Calculated properties

Rb4HClBr2 (P2/m, no. 10) by r2SCAN (remark: doubtful) -> hole mass (harmonic mean over directions) 4.983 m_e
As3Al2N3P2 (Cm) by PBEsol -> volume 16.6 Å³/atom
Sc2GeAt2 (R-3m, no. 166), under biaxial strain of -1% in the (0001) plane by rev-vdW-DF2 -> density of states within about 0.2 eV of the Fermi level 0.191 states/eV per atom, energy relative to the unstrained cell 1.889 meV/atom, mean in-plane stress, positive in tension -0.923 GPa
NiAs-type niobium monosulfide, ε_[11-20] = -0.75%, uniaxial by r²SCAN+SOC -> density of states within about 0.2 eV of the Fermi level 0.657 states/eV per atom, mean Fermi velocity 5.340 10⁵ m/s, energy relative to the unstrained cell 0.469 meV/atom, uniaxial stress, positive in tension -1.240 GPa
CdZn2Se2Te (P3m1, no. 156), using the MgZn2Se2Te cell parameters by TASK -> electron effective mass 0.16 m_e
Fe3Mn2Pt4Cu3 (P2/m, no. 10) by r2SCAN -> density of states within about 0.4 eV of the Fermi level 0.606 states/eV per atom, spin polarisation near the Fermi level -18.57 %, largest spin moment on one atom 3.783 μB
Ni4TiSi3 (Cmm2, no. 35) by HSE06 -> density of states within about 0.2 eV of the Fermi level 0.231 states/eV per atom
bismuth niobate (C2/c, no. 15) by r2SCAN -> volume 13.2 Å³/atom [observed: BiNbO4 (P-1): volume = 13.55 Å³/atom (diffraction)]
ZrTi6Sn4 (R-3m, no. 166), under biaxial strain of -2% in the (0001) plane by PBEsol -> density of states within about 0.4 eV of the Fermi level 0.989 states/eV per atom, energy relative to the unstrained cell 13.10 meV/atom, mean in-plane stress, positive in tension -5.650 GPa
silicon (C2/m, no. 12), under biaxial strain of +3.6% in the (010) plane by rSCAN (remark: doubtful) -> electron effective mass 0.26 m_e [observed: unstrained Si (phase not stated): electron mass = 0.19 m_e (smallest effective mass)]
Fr2NaLiTe2 (P-4m2, no. 115) by MVS -> computed smallest direct gap 3.189 eV
Sn4Ge4SeSTe6 (Pm, no. 6) by HSE06 -> volume 28.5 Å³/atom
alpha′-Ag3In, ε_[111] = +2.4%, uniaxial by PBEsol -> volume 17.9 Å³/atom [observed: unstrained Ag3In (Pm-3m): volume = 17.79 Å³/atom (diffraction)]
Na2ZnSiS4 (Pc) by N12 -> electron effective mass 0.34 m_e
C10H12N2 (P21/c, no. 14), under 2 GPa by HSE06+D3(BJ) -> computed smallest direct gap 4.839 eV, hole mass (harmonic mean over directions) 1.463 m_e
ZnAgSb (P63mc) by SevenNet-0 (machine-learned potential) (remark: doubtful: it relaxed to a cell whose proportions differ from the given one's by over 8%) -> bulk modulus 54 GPa
La3NbO7 (Pnma), +2.4% biaxial strain in the (100) plane by HSE06 (remark: doubtful) -> electron effective mass 1.53 m_e
Fe2Pd3Ni3 (Pmmm, no. 47) by LDA -> density of states within about 0.2 eV of the Fermi level 0.819 states/eV per atom, spin polarisation near the Fermi level -61.84 %, largest spin moment on one atom 3.087 μB
MgZnMo2N4 (P-3m1, no. 164), uniaxial ε_[0001] = -3.6%, ε_⊥ = 0 by r2SCAN -> computed band gap 0.75 eV
Cs2LiTiCl6 (P-3m1) by HSE06 -> volume 28.9 Å³/atom
In2GeF6 (C2/m, no. 12) by PBEsol -> hole mass (harmonic mean over directions) 1.017 m_e, median energy of the optical transitions 4.936 eV
Zr3Pd2Cu (Cmmm) by PBEsol -> density of states within about 0.2 eV of the Fermi level 1.036 states/eV per atom
TiRu3CN3 (P3m1), on the lattice of TiNb3CN3 by r2SCAN -> mean distance to the nearest neighbour 2.013 Å, mean distance from the Ru site to its 6 nearest neighbours 2.254 Å
Cd3ZnS3Te (P3m1, no. 156) by SevenNet-0+D3(BJ) (machine-learned potential) -> formation energy -0.58 eV/atom
CsScMnI6 (P312, no. 149), under biaxial strain of -3% in the (0001) plane by HSE06 -> magnetic moment 0.56 μB/atom
MoFe5 (P-62m, no. 189) by TM (remark: doubtful) -> density of states within about 0.2 eV of the Fermi level 0.892 states/eV per atom, spin polarisation near the Fermi level -35.96 %, largest spin moment on one atom 1.522 μB
Nb2Mo5 (C2/m), -3% biaxial strain in the (001) plane by PET-OMAD-S (machine-learned potential) -> volume 15.4 Å³/atom
Y2CuAgSe4 (C2/m, no. 12), ordering with C2/m symmetry, 100% of pairs unlike by HSE06 -> formation energy -1.45 eV/atom
Ca2TaO3 (Immm, no. 71), under 12 GPa by revTPSS -> computed band gap 0.00 eV
Ti4AsSb2Bi (P2/m, no. 10), using the Sc4AsSb2Bi cell parameters by HSE06 -> density of states within about 0.2 eV of the Fermi level 0.453 states/eV per atom
SrAg2Si2 (I4/mmm, no. 139), under biaxial strain of +1% in the (001) plane by PET-OMAD-S (machine-learned potential) -> volume 19.8 Å³/atom [observed: unstrained SrAg2Si2 (I4/mmm): volume = 20.11 Å³/atom (diffraction)]
Cs2PbTe2 (Ibam), -1.2% biaxial strain in the (001) plane by B1WC -> computed band gap 2.31 eV